DFT results

Q: What does PBE give for CeFe2B6 (Immm, #71)?
A: The volume per atom is 8.9 Å3/atom.

Q: What does r2SCAN give for zinc tellurite (Pbca, No. 61)?
A: The volume per atom is 14.4 Å3/atom.
Experiment gives ZnTeO3 (Pbca) a volume of 14.46 Å³/atom (diffraction).

Task: estimate the PBE result for Na<sub>4</sub>TeO<sub>5</sub> (C2/c, No. 15).
Answer: volume per atom 13.5 Å3/atom
In the lab, Na4TeO5 (P-1) shows a volume of 11.88 Å³/atom (diffraction).

Task: estimate the r2SCAN result for iron(III) selenide (C2/m, No. 12).
Answer: volume per atom 25.6 Å3/atom

Q: What does HSEsol give for AlSiCN (P3m1, No. 156)?
A: The volume per atom is 10.2 Å3/atom.

Task: estimate the r2SCAN result for ScZrCoSi<sub>2</sub> (C2/m, No. 12).
Answer: volume per atom 16.1 Å3/atom

Task: estimate the r²SCAN+U+rVV10 result for indium monofluoride (P4/nmm, No. 129) (no spin).
Answer: volume per atom 18.4 Å3/atom

Task: estimate the PBE result for La<sub>5</sub>Bi<sub>3</sub>Br (P6<sub>3</sub>/mcm, No. 193).
Answer: volume per atom 32.0 Å3/atom
Experiment gives La5Bi3Br (P63/mcm) a volume of 31.03 Å³/atom (diffraction).

Task: estimate the r2SCAN result for Mn<sub>2</sub>Fe<sub>3</sub>Co<sub>8</sub>Si<sub>3</sub> (Pm-3m, No. 221).
Answer: volume per atom 11.1 Å3/atom

Task: estimate the r²SCAN+rVV10 result for MoBrF<sub>2</sub> (Immm, No. 71).
Answer: volume per atom 18.3 Å3/atom

Q: What does r2SCAN give for RbCo<sub>2</sub>F<sub>7</sub> (P4/mbm, No. 127)?
A: The volume per atom is 14.1 Å3/atom.

Q: What does PBE give for NaMnSnS<sub>4</sub> (P2/m, No. 10)?
A: The volume per atom is 22.3 Å3/atom.

Q: What does HSEsol give for Li<sub>2</sub>CdGeSe<sub>4</sub> (P-42m, No. 111)?
A: The volume per atom is 24.1 Å3/atom.

Task: estimate the r²SCAN+D4 result for Si<sub>3</sub>H<sub>3</sub>OBr<sub>7</sub>·H<sub>2</sub>O (P1, No. 1).
Answer: volume per atom 24.8 Å3/atom

Task: estimate the r²SCAN+rVV10 result for H-phase Ti<sub>2</sub>AlN.
Answer: volume per atom 13.0 Å3/atom

Q: What does PBE give for V<sub>4</sub>Mo<sub>3</sub>Cr<sub>2</sub>Sn (Cm, No. 8)?
A: The volume per atom is 14.4 Å3/atom.